DFT results

DFT-PBEsol gives Y2InGaO6 in P-6m2 (-1% equibiaxial strain in (0001)) a volume per atom of 13.1 Å^3/atom.
PBE+D3(BJ) gives As2Se3 in C2/m (-1% equibiaxial strain in (100)) (remark: without LO-TO splitting) a highest optical phonon frequency at Γ of 244 cm-1.
rev-vdW-DF2 predicts that W2SSeTe2 in P3m1 has a me* of 0.56 m0.
DFT-PBE predicts that YSc2GaN4 in P4/mmm (+0.75% equibiaxial strain in (001)) has a hole effective mass mh* harmonically averaged over directions of 0.346 m0, an E_strain of 1.205 meV per atom and an average of the two in-plane principal stresses (tension taken as positive) of 2.165 GPa.
DFT-PBE predicts that cubic perovskite PbSnO3 (cell parameters taken from CaSnO3) has a frequency of the lowest Γ-point optical mode (negative values denote imaginary frequencies) of -108.5 cm-1.
DFT-PBEsol gives MoAg in R-3m (cell parameters taken from MoCu) a Debye temperature from elastic constants of 377.7 K.
HSE06@PBE predicts that cubic diamond (C) (-2% equibiaxial strain in (001)) has a calculated minimum direct band gap of 6.809 eV. In the lab, unstrained C (diamond, Fd-3m) shows a smallest direct gap of 7.3 eV.
DFT-PBE gives L12 TaCo3 in Pm-3m (remark: without LO-TO splitting) a highest optical phonon frequency at Γ of 255 cm-1.
DFT-PBE predicts that LiAgCl2 in R-3m has a me* of 0.39 m0.
MACE-MPA-0 (machine-learned potential) predicts that LaYNb2O8 in C2 (remark: without LO-TO splitting) has a highest optical phonon frequency at Γ of 767 cm-1.
PET-OMat-S (machine-learned potential) gives InGaAlN3 in P3m1 (+1.5% biaxial strain in the (11-20) plane) a volume per atom of 10.6 Å^3/atom.
DFT (LDA) predicts that rock-salt ZrN has a density of states within about 0.2 eV of the Fermi energy of 0.323 states/eV per atom and an average Fermi velocity of 10.45 10⁵ m/s.
DFT-PBE gives a two-dimensional (2D) nanosheet of WMoTe4 an IP of 4.80 eV.
DFT-PBE gives Ni4GeSi3 in Pm (+1% equibiaxial strain in (001)) a volume per atom of 12.7 Å^3/atom.
PBE+U predicts that YTlNi6O8 in Pm-3 has a formation energy per atom of -1.21 eV atom⁻¹.
DFT-PBEsol predicts that AlTiCN in R3m (remark: doubtful: it includes the strain energy of another functional's geometry) has a formation energy per atom of -1.03 eV atom⁻¹.
DFT-PBE gives InGa3AlN5 in Imm2 a ρ_calc of 5.672 g/cc, a ⟨dNN⟩ of 1.978 Å, a lattice parameter along the a axis of 3.260 Å, a length of lattice vector b of 3.261 Å, a c lattice constant of 23.19 Å and an average distance from the N site to its 4 nearest neighbors of 2.003 Å.
PET-OMAD-S (machine-learned potential) predicts that beta-NiAl (uniaxial strain ∥ [111]: +2%, transverse dimensions constant) has a frequency of the lowest Γ-point optical mode (negative values denote imaginary frequencies) of 268.3 cm-1.
DFT-PBE predicts that clinopyroxene MgGeO3 in C2/c has a calculated E_gap of 2.74 eV. Experimentally, MgGeO3 (Pbca) has an optical gap of 5.68 eV (polycrystal, 295 K, diffuse reflectance).
AM05 gives zincblende CrSb a net spin moment of 1.50 μB/atom.
MACE-MPA-0 (machine-learned potential) predicts that Cd3S2Se in P-3m1 has an elastic modulus C44 of 30.04 GPa, a polycrystalline Poisson's ratio ν (Hill average) of 0.310, an isotropic aggregate VP of 4.120 km/s, a transverse sound velocity vt of the polycrystalline aggregate of 2.162 km/s and a Debye temperature from elastic constants of 257.7 K.
DFT-PBEsol gives BaNb3O6 in R3m ([0001] axis strained uniaxially by +1%) a lattice parameter along the a axis of 12.13 Å, a c lattice constant of 2.882 Å, a ρ_calc of 6.943 g/cc, a ⟨dNN⟩ of 2.118 Å, a min. Nb–1NN distance of 2.062 Å and a longest Nb–neighbour distance in the first coordination sphere of 2.200 Å. Experiment gives unstrained BaNb3O6 (R3m) a = 11.433, c = 3.495 Å (diffraction).
DFT (r2SCAN) predicts that cubic perovskite CaSnO3 in Pm-3m has a lattice parameter along the a axis of 4.016 Å, a ρ_calc of 5.300 g/cc and a ⟨dNN⟩ of 2.175 Å. Measurements on it find a = 3.8 Å (diffraction). Measurements on CaSnO3 (perovskite type, Pnma) find a density of 5.572 g/cm³ (X-ray cell volume).
optB88-vdW predicts that a sheet of MoO2Br2 (-0.5% biaxial strain in its plane) has an electron affinity of 5.99 eV.
DFT (LDA) gives K2MnF4 in I4/mmm a highest spin magnetic moment among all atomic sites of 4.743 Bohr magnetons. Experiment gives it an ordered moment of 4.54 μB (K2NiF4 type, single crystal, for Mn, 4.2 K, neutron scattering).
TPSS predicts that Hf2ZrO6 in P-3m1 has a calculated minimum direct band gap of 3.823 eV.
DFT (LDA) gives AgBr in Fm-3m (cell parameters taken from AgCl) a calculated minimum direct band gap of 3.137 eV. In experiments on unstrained AgBr (phase not stated), the smallest direct gap is 4.44 eV (4.2 K, exciton peak plus binding energy, optical absorption).
DFT (r2SCAN) predicts that Pt2Pd3RuSi3 in Pm (-0.75% uniaxial strain along [100]) has a density of states within about 0.2 eV of the Fermi energy of 0.384 states/eV per atom, an E_strain of 0.346 meV per atom and an axial stress under uniaxial loading (tensile positive) of -1.017 GPa.
DFT-PBEsol gives Pb2RuHfO6 in I4/m a density of states within about 0.2 eV of the Fermi energy of 0.302 states/eV per atom, a spin polarization P close to the Fermi level of -84.90 % and a highest spin magnetic moment among all atomic sites of 1.350 Bohr magnetons.
DFT-PBE gives InAlSb2 in R3m ([0001] axis strained uniaxially by -2%) a mean lateral strain ε_lat of 0.450 %.
rVV10 predicts that AlInAs2 in P-3m1 (under an applied pressure of 1 GPa) has a lattice parameter along the a axis of 4.002 Å, a c lattice constant of 14.85 Å, a ρ_calc of 4.702 g/cc, a ⟨dNN⟩ of 2.609 Å, a min. Al–1NN distance of 2.424 Å and a longest Al–neighbour distance in the first coordination sphere of 2.424 Å.
CHGNet 0.3.0 (machine-learned potential) predicts that PdTe2 in P-3m1 (at 4 GPa) has a volume per atom of 23.7 Å^3/atom. Measurements on PdTe2 (P-3m1) at ambient pressure find a volume of 23.90 Å³/atom (113 K, diffraction).